Crystal & Space group & Case & expt. & Functional & Remark & Result \\
\hline
zinc blende HfN & - & (001)-plane biaxial strain: +2.4% & unstrained HfN (Fm-3m): volume = 11.53 Å³/atom (diffraction) & LAK & - & volume 15.3 Å³/atom \\
Fe$_{3}$Ni$_{4}$Hg & Pmmm & (001)-plane biaxial strain: +1.6% & - & PET-OMat-S (machine-learned potential) & - & energy relative to the unstrained cell 3.138 meV/atom; mean in-plane stress, positive in tension 2.457 GPa \\
Mo4Se5Te3 & P3m1 & - & - & PBE+D3(BJ) & - & formation energy -0.51 eV/atom \\
FeInO2Cl2 & - & sheet & - & PBE & - & magnetic moment 0.83 μB/atom \\
SrNi$_{2}$As$_{2}$ & I4/mmm & lattice parameters set to SrCr$_{2}$As$_{2}$ values & - & PBE & - & mean distance to the nearest neighbour 2.581 Å; mean distance from the Ni site to its 8 nearest neighbours 2.579 Å \\
InGaP$_{2}$ & P3m1 & - & - & LDA & - & elastic Debye temperature 354.4 K \\
WMoO$_{4}$ & Cm & at p = 2 GPa & - & r²SCAN+rVV10 & - & hole mass (harmonic mean over directions) 0.457 m_e \\
CuPt-ordered InGaAs2 & R3m & - & - & PET-OMAD-S (machine-learned potential) & - & bulk modulus 57 GPa \\
IrCo$_{2}$Ni & P4/mmm & - & - & PBE & - & density of states within about 0.2 eV of the Fermi level 1.532 states/eV per atom; mean Fermi velocity 2.548 10⁵ m/s; spin polarisation near the Fermi level -35.12 %; largest spin moment on one atom 1.545 μB \\
InAlSb2 & P-4m2 & - & - & HSE06 & - & calculated band gap 1.38 eV \\
CSi$_{7}$ & Pm & - & - & PBE & - & mean distance from the C site to its 4 nearest neighbours 2.029 Å \\
Pt$_{2}$NiAg$_{2}$Cu$_{7}$ & Pmmm & at p = 16 GPa & - & PBEsol & doubtful: the average over energy may be far from the value at the Fermi level itself, and can even change the other way & density of states within about 0.4 eV of the Fermi level 0.439 states/eV per atom \\
Hg$_{4}$S$_{3}$Se & P3m1 & - & - & r2SCAN & - & density 7.539 g/cm³; mean distance to the nearest neighbour 2.582 Å; lattice constant a 4.236 Å; lattice constant c 13.86 Å; mean distance from the Hg site to its 4 nearest neighbours 2.596 Å \\
KBiZr$_{2}$O$_{6}$ & P4/mmm & - & - & PBEsol & - & formation energy -2.60 eV/atom \\
HfTiN2 & P-6m2 & - & - & PBEsol & - & lowest optical phonon at the zone centre (negative if imaginary) 190.1 cm⁻¹ \\
Cd$_{2}$ZnSeTe$_{2}$ & Imm2 & (100)-plane biaxial strain: +2% & - & PBEsol & doubtful: the gap is so narrow that the bands may be inverted & hole mass (harmonic mean over directions) 0.093 m_e \\